Simulation summary

DFT (PBE) gives cubic Sr₂AlBiO₆ (space group #225) (at 9 GPa) a theoretical smallest valence-to-conduction band gap at the same k-point of 0.925 eV.

HSE06@PBE predicts that trigonal Zn₂SeTe (space group #156) (-1.2% uniaxial strain along [0001]) has a theoretical smallest valence-to-conduction band gap at the same k-point of 1.377 eV. In experiments on unstrained ZnSe0.5Te0.5 (alloy, F-43m), the band gap is 2.3 eV.

HSE06@PBE predicts that rhombohedral LaYAl₂S₆ (space group #155) (+2.4% biaxial strain in the (0001) plane, other dimensions held) has a theoretical smallest valence-to-conduction band gap at the same k-point of 2.342 eV.

PBE0@PBE gives trigonal Pb₄Nb₂O₉ (space group #164) (at 4 GPa) a theoretical smallest valence-to-conduction band gap at the same k-point of 4.158 eV.

HSEsol gives rhombohedral La₂ScAlO₆ (space group #148) (-0.8% biaxial strain in the (0001) plane) a theoretical smallest valence-to-conduction band gap at the same k-point of 6.128 eV.

HSE06 hybrid DFT predicts that a sheet of GeSe (+3% uniaxial strain along a shortest lattice vector) (remark: doubtful: the k-points may have missed a band edge, or a crossing of bands) has a theoretical smallest valence-to-conduction band gap at the same k-point of 1.369 eV.

RPBE+D3 predicts that trigonal Bi₂SbTe₃ (space group #156) (+2% biaxial strain in the (0001) plane, other dimensions held) (remark: doubtful: the gap is so narrow that the bands may be crossed or inverted) has a theoretical smallest valence-to-conduction band gap at the same k-point of 0.133 eV.

HSE06@PBE predicts that orthorhombic Ca₂Si (space group #62) has a theoretical smallest valence-to-conduction band gap at the same k-point of 0.675 eV. In experiments on it, the band gap is 0.9 eV (298 K, from conductivity slope or optical absorption edge, not stated which).

HSE06@PBE gives orthorhombic WMo₃Te₈ (space group #25) (+2% uniaxial strain along [100]) a theoretical smallest valence-to-conduction band gap at the same k-point of 1.339 eV.

HSE06@PBE gives tetragonal Zn₂SSe (space group #115) (-1.5% biaxial strain in the (110) plane) a theoretical smallest valence-to-conduction band gap at the same k-point of 2.528 eV.

DFT (PBE) gives tetragonal TaVO₅ (space group #107) (on the lattice of TaNbO5) (remark: doubtful: the gap is so narrow that the bands may be crossed or inverted) a theoretical smallest valence-to-conduction band gap at the same k-point of 0.026 eV.

revTPSS gives beta-Si₃N₄ (space group #176) (+3% uniaxial strain along [11-20]) a theoretical smallest valence-to-conduction band gap at the same k-point of 4.563 eV. In the lab, unstrained Si3N4 (cubic spinel, Fd-3m) shows a band gap of 4.8 eV (powder, soft X-ray absorption and emission spectroscopy).

HSE06@PBE gives KLiTa2O6 (space group R3m) a theoretical smallest valence-to-conduction band gap at the same k-point of 4.437 eV.

HSE03 predicts that tetragonal MgF₂ has a theoretical smallest valence-to-conduction band gap at the same k-point of 9.020 eV. As measured, it has a band gap of 12.2 eV.

HSE06@PBE gives trigonal InGaN₂ (space group #156) (+1.5% biaxial strain in the (0001) plane, other dimensions held) a theoretical smallest valence-to-conduction band gap at the same k-point of 1.374 eV. In experiments on In0.5Ga0.5N (alloy, wurtzite, P63mc), the band gap is 1.75 eV (film, 295 K, optical absorption).

vdW-DF-cx gives HgZn5S6 (space group P3m1) a theoretical smallest valence-to-conduction band gap at the same k-point of 0.958 eV.